Q: What does HSE06@PBE give for zincblende ZnSe (F4̄3m, No. 216)?
A: The computed smallest valence-to-conduction band gap at the same k-point is 2.363 eV.
In the lab, it shows a band gap of 2.67 eV (cubic, 300 K).

Task: estimate the PBE+D3(BJ) result for tetragonal B₂AsSb (P4̄m2, No. 115).
Answer: computed smallest valence-to-conduction band gap at the same k-point 0.939 eV

Q: What does hybrid DFT (HSE06) give for hexagonal diamond Si (P6₃/mmc, No. 194) (uniaxial [112̄0] strain of +1%)?
A: The computed smallest valence-to-conduction band gap at the same k-point is 1.589 eV.
Experiment gives unstrained Si (diamond, Fd-3m) a smallest direct gap of 3.4 eV (approximate).

Q: What does hybrid DFT (HSE06) give for tetragonal Ga₂PSb (I4̄2d, No. 122)?
A: The computed smallest valence-to-conduction band gap at the same k-point is 1.733 eV.

Task: estimate the hybrid DFT (HSE06) result for cubic AuCs (Pm3̄m, No. 221) ((001) plane strained biaxially by +1%).
Answer: computed smallest valence-to-conduction band gap at the same k-point 1.537 eV

Task: estimate the GW (G₀W₀@LDA) result for antifluorite Li₂Se.
Answer: computed smallest valence-to-conduction band gap at the same k-point 4.896 eV

Q: What does HSE06@PBE give for tetragonal ZnMg₂O₃ (I4/mmm, No. 139) ((001) plane strained biaxially by +2.25%)?
A: The computed smallest valence-to-conduction band gap at the same k-point is 4.864 eV.

Task: estimate the PBE0@PBE result for rhombohedral perovskite AlLaO₃ ((0001) biaxial strain, ε_∥ = +1%, ε_⊥ = 0).
Answer: computed smallest valence-to-conduction band gap at the same k-point 6.768 eV
Experiment gives unstrained AlLaO3 (R-3c) a band gap of 5.6 eV (single crystal, optical measurement).

Q: What does hybrid DFT (HSE06) give for PtS (P42/mmc)?
A: The computed smallest valence-to-conduction band gap at the same k-point is 1.803 eV.
When it is measured, the band gap is 0.64 eV (tetragonal, B17, polycrystal, thermal gap, p-type).

Task: estimate the GW (G₀W₀@PBEsol) result for tetragonal LiKSe (P4/nmm, No. 129) ((110) plane strained biaxially by +1.5%).
Answer: computed smallest valence-to-conduction band gap at the same k-point 4.082 eV

Task: estimate the PW91 result for half-Heusler TiNiSn (F-43m).
Answer: computed smallest valence-to-conduction band gap at the same k-point 1.180 eV

Task: estimate the PBE0 result for w-AlN.
Answer: computed smallest valence-to-conduction band gap at the same k-point 6.284 eV
Experimentally, AlN (P63mc) has a band gap of 6.2 eV (adamantine, 300 K).